Computed values

## In3AlP4 (Cm)
r2SCAN meta-GGA results
volume: 24 Å³/atom

## PdAu4Ag3 (I4/mmm)
v2-sregTM results
density of states within about 0.2 eV of the Fermi level: 0.314 states/eV per atom

## BaAlGeH (P3m1), +1.5% [0001] uniaxial strain, lateral dimensions fixed
GGA-PBEsol results
remark: doubtful
static dielectric constant: 20

## Gd2CoAl4Si2 (I4/mmm), +4.5% shear strain between [110] and [001]
GGA-PBEsol results
net magnetic moment: 1.6 μB/atom

## Sc2VPO8 (I-4m2)
LAK results
volume: 11 Å³/atom

## LiLuS2 (R-3m), -4.5% isotropic strain within the (0001) plane
HSE06 hybrid DFT results
calculated smallest direct gap: 3.804 eV
hole mass (harmonic mean over directions): 0.494 m_e
energy relative to the unstrained cell: 39.87 meV/atom
mean in-plane stress, positive in tension: -7.808 GPa

## Zr3Sn3Ta2N2 (Fmmm)
PET-OMAD-S (machine-learned potential) results
shear modulus (Hill average): 66.37 GPa
Young's modulus (Hill average): 171.3 GPa
Poisson's ratio (Hill average): 0.291
longitudinal speed of sound in a polycrystal: 4.881 km/s
transverse speed of sound in a polycrystal: 2.651 km/s
elastic Debye temperature: 336.4 K

## Y2Si2S7 (C2/m)
r2SCAN meta-GGA results
bulk modulus: 59 GPa

## RbTlAg2Te2 (Pmma), P2/m order with 50% unlike pairs
GGA-PBEsol results
remark: doubtful: a label or description may not fit the structure that was computed
energy relative to the P-3m1 order with 25% unlike pairs: 17.69 meV/atom

## Sn4Cd3PbSe2Te6 (Pm)
PET-OMAD-S (machine-learned potential) results
shear modulus (Hill average): 19.50 GPa
Young's modulus (Hill average): 51.51 GPa
Poisson's ratio (Hill average): 0.321
longitudinal speed of sound in a polycrystal: 3.228 km/s
transverse speed of sound in a polycrystal: 1.659 km/s
elastic Debye temperature: 181.2 K

## Na4NiPtSe4 (Cm)
r2SCAN meta-GGA results
remark: doubtful: it includes the strain energy of another functional's geometry
formation energy: -0.9 eV/atom

## ScAuAl (P-62c), -1.6% isotropic strain within the (10-10) plane
GGA-PBEsol results
volume: 18 Å³/atom

## NaLiZnO2 (P3m1), -2.4% axial strain in the [0001] direction
DFT-LDA results
mean electron effective mass: 0.29 m_e

## Hf2VS4Se2 (P3m1)
r²SCAN+D3(BJ) results
remark: doubtful: it includes the strain energy of another functional's geometry
formation energy: -1.4 eV/atom

## SeO2 (selenious anhydride) (P42/mbc), at 4.5 gigapascals
r²SCAN+D3(BJ) results
lattice constant a: 7.929 Å
lattice constant c: 4.975 Å
density: 4.714 g/cm³
mean distance to the nearest neighbour: 1.696 Å
shortest distance from Se to its first shell of neighbours: 1.645 Å
longest distance from Se to its first shell of neighbours: 1.797 Å
measured: SeO2 (downeyite, P42/mbc) at ambient pressure: density = 4.161 g/cm³ (X-ray); SeO2 (tetragonal, P42/mbc) at ambient pressure: a = 8.353, c = 5.051 Å

## Hf2Fe6B (Fm-3m)
r2SCAN meta-GGA results
net magnetic moment: 1.0 μB/atom

## Y2MnCuSi4 (Amm2), on the lattice of La2MnCuSi4
GGA-PBEsol results
mean distance to the nearest neighbour: 2.520 Å
mean distance from the Y site to its first shell of neighbours: 3.200 Å

## LuSe2 (C2/m)
HSE03 results
calculated smallest direct gap: 2.108 eV

## PuSi (plutonium monosilicide) (Fm-3m)
GGA-PBEsol results
remark: not the ground state; doubtful
density of states within about 0.2 eV of the Fermi level: 4.250 states/eV per atom

## PbSnZnSe3 (I4mm), at 2 gigapascals
HSE06 hybrid DFT results
calculated band gap: 0.0 eV

## C8H12N4 (P-1)
HSE06+D3 results
lattice constant a: 5.303 Å
lattice constant b: 6.084 Å
lattice constant c: 7.513 Å
density: 1.203 g/cm³
mean distance to the nearest neighbour: 1.143 Å
shortest distance from C to its first shell of neighbours: 1.088 Å
measured: a = 5.422, b = 6.157, c = 7.628 Å (183 K, X-ray diffraction, on the paper's own axes)

## PdGaF6 (C2/m)
r²SCAN+rVV10 results
mean distance from the Ga site to its 6 nearest neighbours: 1.913 Å

## NbFe2Co8 (C2/m)
GGA-PBEsol results
lattice constant a: 12.73 Å
lattice constant b: 3.518 Å
lattice constant c: 5.625 Å
density: 9.269 g/cm³
mean distance to the nearest neighbour: 2.415 Å
β of the conventional cell: 105.9 °

## Mg2Cd2Se3Te (C2)
HSE06 hybrid DFT results
calculated smallest direct gap: 2.355 eV

## PdRu6Sn4 (P3m1)
r2SCAN meta-GGA results
density of states within about 0.4 eV of the Fermi level: 0.721 states/eV per atom
spin polarisation near the Fermi level: -13.14 %
largest spin moment on one atom: 1.458 μB

## PtBiS (P213)
HSE06 hybrid DFT results
bulk modulus: 108 GPa

## Hg2Ge2SeS (P21/m)
GGA-PBEsol results
density: 7.667 g/cm³
mean distance to the nearest neighbour: 2.643 Å

## CrCu5 (C2/m)
optB88-vdW results
net magnetic moment: 0.0 μB/atom

## Rh2AgGe (P4/mmm), P4/mmm order with 33% unlike pairs
SCAN results
density of states within about 0.4 eV of the Fermi level: 0.459 states/eV per atom

## Cd2Hg2Zn4SeS7 (Pm), +1.5% shear strain between [010] and [001]
r2SCAN meta-GGA results
mean electron effective mass: 0.13 m_e

## C2H7ClN4O5 (P21/c), at 2 gigapascals
DD-RSH-CAM results
calculated smallest direct gap: 9.240 eV

## MgBePbGeAs4 (C2), on the lattice of MgBeSnPbAs4
evGW0@r²SCAN results
remark: doubtful
calculated smallest direct gap: 0.503 eV